DFT results

HgCd2SeTe2 (No. 119) was studied in B3LYP, where its theoretical E_g^dir equals 1.040 eV.

Al2InN3 (No. 119) was studied in HSE06@PBE, where its theoretical E_g^dir equals 2.914 eV.

In the lab, unstrained GaN (P63mc) shows a band gap of 3.39 eV (bulk). Within PBE+D3, wurtzite gallium nitride (No. 186) (biaxial ε_∥ = -0.8%, (11-20) plane) is found to have a theoretical E_g^dir of 1.875 eV.

ZnBeS2 (No. 156) (biaxial ε_∥ = -1.5%, (0001) plane) was studied in HSE06@PBE, where its theoretical E_g^dir equals 4.423 eV.

In the lab, unstrained BaS (NaCl structure, Fm-3m) shows a smallest direct gap of 3.94 eV (2 K, at X). Within GW (G0W0 from PBE), rock-salt barium sulfide (No. 225) (biaxial ε_∥ = +1.5%, (111) plane) is found to have a theoretical E_g^dir of 3.645 eV.

Within GGA-PBEsol, carbon dioxide (No. 122) is found to have a theoretical E_g^dir of 7.993 eV.

Within HSE06@PBE, cesium auride (No. 221) is found to have a theoretical E_g^dir of 1.499 eV.

AlBN2 (No. 156) (-0.75% [1-100] uniaxial strain) was studied in GW (G0W0 from PBE), where its theoretical E_g^dir equals 6.674 eV.

calcium cyanamide (No. 166) was studied in AM05, where its theoretical E_g^dir equals 4.350 eV.

ordered Sc0.5Al0.5N (No. 156) was studied in HSE06 hybrid DFT, where its theoretical E_g^dir equals 4.612 eV.

cadmium diarsenide (No. 98) (biaxial ε_∥ = -0.8%, (001) plane) was studied in r2SCAN+rVV10, where its theoretical E_g^dir equals 1.096 eV.

Within HSE06@PBE, T2-Al2MgC2 (No. 164) (-2% [11-20] uniaxial strain) is found to have a theoretical E_g^dir of 3.810 eV.

Within PBE0, GeSi2 (No. 156) is found to have a theoretical E_g^dir of 2.643 eV.

thallium bismuth telluride (No. 166) was studied in DFT-LDA (remark: doubtful: the gap is so narrow that the bands may be crossed or inverted), where its theoretical E_g^dir equals 0.048 eV.

KNO3 (R3m) was studied in GLLB-SC, where its theoretical E_g^dir equals 5.575 eV.

Within HSE06@PBE, LiPGeO4 (No. 82) is found to have a theoretical E_g^dir of 4.154 eV.

AlPO4 (I-4) (at 8 GPa) was studied in HSE06@PBE, where its theoretical E_g^dir equals 8.523 eV.

As measured, unstrained SiC (cubic, F-43m) has a smallest direct gap of 6.0 eV (300 K). Within GW (G0W0 from PBE), β-silicon carbide (ε = +2% along [110], all other strain components zero) is found to have a theoretical E_g^dir of 5.390 eV.

GaIn2N3 (No. 139) (cell parameters taken from Sc2GaN3) was studied in GGA-PBE, where its theoretical E_g^dir equals 1.819 eV.

When SrS (Fm-3m) is measured, the smallest direct gap is 4.83 eV (NaCl type, single crystal, 2 K, direct gap at X point). Within revPBE, rock-salt SrS (Fm-3m) is found to have a theoretical E_g^dir of 3.132 eV.

In experiments on CdS (hexagonal, P63mc), the band gap is 2.42 eV. Within r2SCAN+D4, cadmium sulfide (No. 194) is found to have a theoretical E_g^dir of 1.283 eV.

As measured, unstrained ZnO (P63mc) has a band gap of 3.2 eV (bulk). Within HSE06 hybrid DFT, wurtzite ZnO (P63mc) (+2% biaxial strain in the (0001) plane, other dimensions held) is found to have a theoretical E_g^dir of 2.449 eV.

As measured, unstrained SnO2 (rutile, P42/mnm) has a band gap of 3.7 eV. Within GW (G0W0 from PBE), cassiterite (tin dioxide) (biaxial ε_∥ = +4.5%, (001) plane) is found to have a theoretical E_g^dir of 1.808 eV.

Within HSE06 hybrid DFT, antifluorite rubidium selenide (P = 0.5 GPa) is found to have a theoretical E_g^dir of 3.234 eV.

Experiment gives unstrained CdTe (F-43m) a band gap of 1.56 eV (0 K). zinc-blende cadmium telluride (No. 216) (-3% [111] uniaxial strain) was studied in revTPSS, where its theoretical E_g^dir equals 0.799 eV.

Al2ScN3 (No. 156) was studied in PBE0, where its theoretical E_g^dir equals 5.004 eV.

Experimentally, BN (hexagonal layered, P63/mmc) has a smallest direct gap of 6.36 eV (film, 300 K, photocurrent excitation spectroscopy). Within GLLB-SC, zinc-blende boron nitride (-3% biaxial (110) strain at constant perpendicular cell length) is found to have a theoretical E_g^dir of 11.16 eV.

gold(I) sulfide (No. 224) was studied in PW91, where its theoretical E_g^dir equals 1.846 eV.

Within HSE06 hybrid DFT, Na2Se (Fm-3m) (on the lattice of Na2S) is found to have a theoretical E_g^dir of 3.429 eV.

SnCaN2 (No. 166) was studied in HSE06@PBE, where its theoretical E_g^dir equals 1.968 eV.

GaAlN2 (P4/mmm) (-1.2% biaxial strain in the (001) plane) was studied in HSE06@PBE, where its theoretical E_g^dir equals 3.602 eV.

boron antimonide (No. 216) was studied in PBE0, where its theoretical E_g^dir equals 4.444 eV.